First-principles data

Q: What does DFT-r2SCAN give for normal spinel Al2MgO4?
A: The incompressibility is 201 GPa.
As measured, it has a bulk modulus of 197.9 GPa (spinel, 298 K, adiabatic).

Task: estimate the r2SCAN+D4 result for the copper telluride CuTe (P-3m1, no. 164).
Answer: incompressibility 32 GPa

Q: What does DFT-r2SCAN give for CsCl-type AlRu?
A: The incompressibility is 223 GPa.
In experiments on it, the bulk modulus is 208 GPa (polycrystal, experimental column of Table 8).

Task: estimate the DFT-r2SCAN result for Ag2SiP2 (I-42d, no. 122).
Answer: incompressibility 94 GPa

Task: estimate the DFT-r2SCAN result for intermetallic Y2Zn15Ga2 (R-3m, no. 166).
Answer: incompressibility 93 GPa

Task: estimate the r2SCAN+rVV10 result for CuAsTe2 (Pnma, no. 62).
Answer: incompressibility 39 GPa

Task: estimate the DFT-r2SCAN result for intermetallic TaPdPt2 (Pmmn, no. 59).
Answer: incompressibility 268 GPa

Task: estimate the r2SCAN+U result for YBiFe6B8O24 (P2, no. 3).
Answer: incompressibility 180 GPa